Computed values

| Formula | Space group | Method | Result | measured |
|---|---|---|---|---|
| Pt2Rh3Al5 intermetallic | P4/mmm | r²SCAN | volumetric mass density 10.11 g/cm³; average distance from each atom to its closest neighbor 2.602 Å; lattice parameter a 3.073 Å; c-axis lattice parameter 14.51 Å; average Rh-site bond length (first coordination sphere) 2.739 Å | - |
| Hf2MnIr2NiAl2 | P-4m2 | r²SCAN | volumetric mass density 12.80 g/cm³; average distance from each atom to its closest neighbor 2.662 Å; lattice parameter a 4.361 Å; c-axis lattice parameter 6.198 Å; ⟨dNN⟩ (Mn site, 8-fold coordination) 2.658 Å | - |
| WGeSi2O8 | P3 | r²SCAN | volumetric mass density 3.405 g/cm³; average distance from each atom to its closest neighbor 1.650 Å; lattice parameter a 5.165 Å; c-axis lattice parameter 9.301 Å; ⟨dNN⟩ (W site, 4-fold coordination) 1.908 Å | - |
| RhCo3Ag3Au | P-4m2 | GGA-PBEsol | volumetric mass density 11.83 g/cm³; average distance from each atom to its closest neighbor 2.689 Å; lattice parameter a 3.841 Å; c-axis lattice parameter 7.613 Å; ⟨dNN⟩ (Au site, 12-fold coordination) 2.693 Å | - |
| Li3UO4 | P2/c | GGA-PBEsol | volumetric mass density 6.219 g/cm³; average distance from each atom to its closest neighbor 2.087 Å; lattice parameter a 5.189 Å; lattice parameter b 6.361 Å; c-axis lattice parameter 5.507 Å; cell angle beta (conventional cell) 108.5 deg | - |
| La9Ru2Sn3 intermetallic | P-3m1 | r²SCAN | volumetric mass density 6.654 g/cm³; average distance from each atom to its closest neighbor 2.902 Å; lattice parameter a 7.511 Å; c-axis lattice parameter 9.238 Å; ⟨dNN⟩ (Ru site, 6-fold coordination) 2.710 Å | - |
| barium cadmium oxide (BaCdO2) | P4/nmm | r²SCAN | volumetric mass density 6.520 g/cm³; average distance from each atom to its closest neighbor 2.281 Å; lattice parameter a 4.203 Å; c-axis lattice parameter 8.125 Å; ⟨dNN⟩ (Cd site, 5-fold coordination) 2.239 Å | - |
| Nb2TiGeC4 | P3m1 | r²SCAN | volumetric mass density 5.498 g/cm³; average distance from each atom to its closest neighbor 2.042 Å; lattice parameter a 3.386 Å; c-axis lattice parameter 10.78 Å; ⟨dNN⟩ (Ge site, 4-fold coordination) 2.029 Å | - |
| Ba3Lu2S6 | I4/mmm | r²SCAN | volumetric mass density 4.899 g/cm³; average distance from each atom to its closest neighbor 2.700 Å; lattice parameter a 5.081 Å; c-axis lattice parameter 25.06 Å; average S-site bond length (first coordination sphere) 2.571 Å | - |
| Ga5Al3N4As4 | R3m | r²SCAN | volumetric mass density 4.933 g/cm³; average distance from each atom to its closest neighbor 2.114 Å; lattice parameter a 3.584 Å; c-axis lattice parameter 71.28 Å; ⟨dNN⟩ (As site, 4-fold coordination) 2.349 Å | - |
| Ag2Zn5Al | Pbam | r²SCAN | volumetric mass density 7.778 g/cm³; average distance from each atom to its closest neighbor 2.696 Å; lattice parameter a 5.806 Å; lattice parameter b 10.79 Å; c-axis lattice parameter 3.881 Å; shortest interatomic distance involving Ag 2.695 Å | - |
| SnZn4S3Se2 | Imm2 | HSE | volumetric mass density 4.479 g/cm³; average distance from each atom to its closest neighbor 2.430 Å; lattice parameter a 3.954 Å; lattice parameter b 3.999 Å; c-axis lattice parameter 29.74 Å; ⟨dNN⟩ (Sn site, 4-fold coordination) 2.834 Å | - |
| hafnium zirconium vanadium sulfide (HfZrVS6) | R3 | rev-vdW-DF2 | volumetric mass density 4.645 g/cm³; average distance from each atom to its closest neighbor 2.438 Å; lattice parameter a 6.084 Å; c-axis lattice parameter 17.16 Å; ⟨dNN⟩ (S site, 3-fold coordination) 2.495 Å | - |
| LaPtSbO6 | P-31c | HSE | volumetric mass density 7.352 g/cm³; average distance from each atom to its closest neighbor 2.045 Å; lattice parameter a 5.261 Å; c-axis lattice parameter 10.40 Å | - |
| Ti2FeN | P63/mmc | GGA-PBEsol | volumetric mass density 6.088 g/cm³; average distance from each atom to its closest neighbor 2.187 Å; lattice parameter a 2.898 Å; c-axis lattice parameter 12.42 Å; ⟨dNN⟩ (Ti site, 3-fold coordination) 2.080 Å | a = 3.007 Å (211 MAX phase, hexagonal, powder XRD) |
| zinc silicon diphosphide | Aem2 | r²SCAN | volumetric mass density 3.403 g/cm³; average distance from each atom to its closest neighbor 2.250 Å; lattice parameter a 7.588 Å; lattice parameter b 7.562 Å; c-axis lattice parameter 10.57 Å; ⟨dNN⟩ (Si site, 4-fold coordination) 2.264 Å | ZnSiP2 (I-42d): density 3.35 g/cm³ (298 K, pycnometry) |